Computed values

PET-MAD-S 1.6 (machine-learned potential) predicts that trigonal Ga2Al2Sr (P-3m1, No. 164) (remark: without LO-TO splitting) has a highest optical phonon frequency at Γ of 263 1/cm.
In the lab, Ti (Im-3m) shows a volume of 17.68 Å³/atom (298 K, diffraction). CHGNet 0.3.0 (machine-learned potential) gives Ti (Im-3m) an atomic volume of 17 Å3/atom.
DFT (PBEsol) predicts that cubic Au4NBr (P-43m, No. 215) has a direction-averaged hole mass mh (harmonic mean) of 0.350 m_0, a Hill-averaged shear modulus GH of 2.87 GPa, a Hill Young's modulus EH of 8.50 GPa, a stiffness matrix element C11 of 81.03 GPa and a stiffness matrix element C12 of 76.49 GPa.
DFT (PBE) gives vacancy-ordered double perovskite cesium hexachlorotungstate(IV) an average DOS within approximately ±0.2 eV of the Fermi level of 1.470 states/eV per atom, a Hill-averaged shear modulus GH of 4.27 GPa, a Hill Young's modulus EH of 11.05 GPa, a stiffness matrix element C11 of 13.38 GPa, a stiffness matrix element C12 of 6.69 GPa and a stiffness matrix element C44 of 5.03 GPa.
rev-vdW-DF2 gives Sn5C4Ge (R3m) an atomic volume of 18 Å3/atom.
DFT (PBE) gives monoclinic PtCo3GeSi3 (Pm, No. 6) (remark: doubtful) an average DOS within approximately ±0.2 eV of the Fermi level of 0.329 states/eV per atom.
r2SCAN meta-GGA predicts that monoclinic ordered In0.6Al0.4P0.8Sb0.2 (Cm, No. 8) has a lowest q = 0 optical phonon frequency ν_opt (minus sign if imaginary) of 59.22 1/cm.
r2SCAN meta-GGA gives monoclinic NiPtW2 (C2/m, No. 12) an average DOS within approximately ±0.2 eV of the Fermi level of 0.811 states/eV per atom and an average band velocity magnitude at EF of 4.757 10⁵ m/s.
PBE+D3(BJ) gives monoclinic Sb4As3I3 (C2/m, No. 12) (+2% (001) biaxial strain, out-of-plane dimension fixed) an average nearest-neighbor distance of 2.826 Å, a distance from antimony to the closest atom in its first coordination shell of 2.832 Å and a maximum distance from Sb to its first-shell neighbors of 3.727 Å.
WC predicts that tetragonal Ga2Sc2YN5 (I4mm, No. 107) (remark: doubtful: the gap is so narrow that the bands may be crossed or inverted) has a calculated VBM–CBM gap of 0.1 eV.
DFT (PBE) gives MnP-type platinum silicide (+3% (001) biaxial strain, out-of-plane dimension fixed) an average nearest-neighbor distance of 2.446 Å, a distance from silicon to the closest atom in its first coordination shell of 2.446 Å and a maximum distance from Si to its first-shell neighbors of 2.974 Å.
As measured, V2O5 (Pmmn) has a volume of 12.65 Å³/atom (diffraction). PET-OMAD-S (machine-learned potential) gives orthorhombic vanadium(V) oxide (Pmmn, No. 59) (remark: doubtful: it relaxed to a cell whose proportions differ from the given one's by over 8%) an atomic volume of 13 Å3/atom.
vdW-DF-cx gives rhombohedral PtTe (R-3m, No. 166) ((0001) biaxial strain, ε = +1%) an average DOS within approximately ±0.2 eV of the Fermi level of 0.521 states/eV per atom, an average band velocity magnitude at EF of 7.373 10⁵ m/s, a strain energy per atom of 2.696 meV/atom and an average of the two in-plane principal stresses (tension taken as positive) of 1.546 GPa.
rev-vdW-DF2 gives Sb2IrCoO6 (P4mm) a ΔHf of -0.9 eV/atom.
MACE-MPA-0 (machine-learned potential) gives tetragonal PbHfBa2O6 (P4/mmm, No. 123) a Hill-averaged shear modulus GH of 73.11 GPa, a Hill Young's modulus EH of 185.1 GPa, a stiffness matrix element C11 of 228.7 GPa, a stiffness matrix element C12 of 89.56 GPa, a stiffness matrix element C13 of 75.45 GPa and a stiffness matrix element C33 of 249.3 GPa.
r2SCAN+D3(BJ)-ATM predicts that trigonal ordered GaSe0.625S0.375 (P3m1, No. 156) has an electron effective mass of 0.22 m_0.
rigid-ion Morse (force field) predicts that monoclinic ordered ZnSn0.5Ge0.5O3 (C2/m, No. 12) ([001] axis strained uniaxially by +2%) has a strain energy per atom of 3.414 meV/atom and an applied uniaxial stress (σ > 0 for tension) of 4.654 GPa.
CHGNet 0.3.0 (machine-learned potential) predicts that Sr3CoIrO6 (R-3c) (+3% biaxial strain in the (0001) plane) has an atomic volume of 14 Å3/atom.
PET-MAD-S 1.6 (machine-learned potential) predicts that orthorhombic ordered Hf0.25Zr0.75O2 (Pmm2, No. 25) has an atomic volume of 11 Å3/atom.
In the lab, Sr (α (A1), Fm-3m) shows a shear modulus of 6.03 GPa (298 K) and a Young's modulus of 15.7 GPa (298 K). r2SCAN meta-GGA predicts that bcc strontium has an average DOS within approximately ±0.2 eV of the Fermi level of 1.618 states/eV per atom, an average band velocity magnitude at EF of 2.966 10⁵ m/s, a Hill-averaged shear modulus GH of 4.16 GPa, a Hill Young's modulus EH of 11.04 GPa, a stiffness matrix element C11 of 11.46 GPa and a stiffness matrix element C12 of 10.30 GPa.
DFT (PBEsol) gives InScGaAlO6 (R3) (+1.5% uniaxial strain along [0001], other dimensions held) a calculated lowest direct band-gap energy E_dir of 2.958 eV.
r2SCAN+D3(BJ) gives trigonal ordered AlTe0.5Se0.375S0.125 (P3m1, No. 156) ((0001) biaxial strain, ε = -1.2%) an electron effective mass of 0.61 m_0.
DFT (PBE) predicts that monoclinic In5Ni19Ca4 (Pm, No. 6) has an a of 8.199 Å, a unit-cell edge length b of 4.890 Å, a lattice constant c of 10.41 Å and a conventional unit-cell parameter β of 90.20 °.
DFT (PBE) predicts that La8N4Te3Se3 (Pm) has an electron effective mass of 0.72 m_0.